Computed values

Within MACE-MPA-0 (machine-learned potential), IrCoAl2 [P4/mmm] is found to have a volume of 12.7 Å³ per atom. GaSbAl4N2P4 [Cm] was studied in PBEsol, where its volume equals 17.8 Å³ per atom. As measured, unstrained ZnTe (F-43m) has a volume of 28.22 Å³/atom (diffraction). Within AM05, ZnTe [P63mc] ((0001)-plane biaxial strain: +2%) is found to have a volume of 29.1 Å³ per atom. Within HISS, ScRhGe [P-62m] (ε_[11-20] = -0.8%, uniaxial) is found to have a volume of 16.1 Å³ per atom. Fe7Si2O12 [C2/c] was studied in HISS, where its volume equals 10.2 Å³ per atom. Nb4CdC2As [P-6m2] was studied in PBEsol, where its volume equals 14.8 Å³ per atom. Experiment gives unstrained MgGeO3 (C2/c) a volume of 10.88 Å³/atom (293 K, diffraction). post-perovskite MgGeO3 ((001)-plane biaxial strain: -0.5%) was studied in PET-OMAD-S (machine-learned potential), where its volume equals 9.1 Å³ per atom. In experiments on unstrained C16H8Br8GaS4Se8 (C2/c), the volume is 19.03 Å³/atom (293 K, diffraction). C16H8Br8GaS4Se8 [C2/c] (ε_[001] = -0.5%, uniaxial) was studied in rVV10, where its volume equals 18.6 Å³ per atom. Within PBEsol, Fe2PdPtTe8 [C2/m] ((001)-plane biaxial strain: -1%) is found to have a volume of 22.9 Å³ per atom. Within r²SCAN, Zr6GeSi [P-6m2] is found to have a volume of 20.2 Å³ per atom. Pd20AgAu3 [I4/mmm] (ε_[110] = +1.6%, uniaxial) was studied in EAM (force field), where its volume equals 15.1 Å³ per atom. Within r2SCAN+rVV10, Si2H2Cl4 [P21/c] is found to have a volume of 22.6 Å³ per atom. Na2CaMnP2O8 [P-3m1] was studied in HSE06, where its volume equals 11.8 Å³ per atom. Within PBEsol, ScPd2Sb [P63/mmc] is found to have a volume of 18.2 Å³ per atom. Within SCAN, SrBi2HfO6 [R3] is found to have a volume of 15.5 Å³ per atom. NaBaCdAs [P4/nmm] was studied in HSE06, where its volume equals 30.9 Å³ per atom.